ordered NbAs0.25P0.75 [C2], -2% equibiaxial strain in (010) by GGA-PBEsol -> mean atomic volume 16 Å^3/atom
bcc Sb by MACE-MPA-0 (machine-learned potential) -> mean atomic volume 27 Å^3/atom; vs experimental value: Sb (R-3m): volume 29.96 Å³/atom (4 K, diffraction)
orthorhombic SiSe2 [Ibam] by DFT-LDA (remark: doubtful: it relaxed to a cell whose proportions differ from the given one's by over 8%) -> mean atomic volume 26 Å^3/atom; vs experimental value: volume 28.25 Å³/atom (diffraction)
C40 NbSi2, uniaxial strain ε = +3% along [1-100] by PET-OMat-S (machine-learned potential) -> mean atomic volume 15 Å^3/atom; vs experimental value: unstrained NbSi2 (P6222): volume 14.60 Å³/atom (diffraction)